Calculated properties

r2SCAN+D3(BJ) predicts that As2Sb2Se5Te (Cm) has an average volume per atom of 27.0 Å3/atom.

Measurements on unstrained Si (Fd-3m) find a volume of 20.02 Å³/atom (298 K, diffraction). SCAN+rVV10 gives open-framework Si (Si24) (Cmcm) (-1% biaxial strain in the (010) plane) an average volume per atom of 21.1 Å3/atom.

Experimentally, unstrained Ti (P63/mmc) has a volume of 17.64 Å³/atom (diffraction). MEAM (force field) gives omega-phase titanium (-1.5% uniaxial strain parallel to [0001]) an average volume per atom of 17.6 Å3/atom.

When NbB (Cmcm) is measured, the volume is 11.39 Å³/atom (diffraction). r2SCAN+D3(BJ) gives CrB-type NbB (Cmcm) an average volume per atom of 11.3 Å3/atom.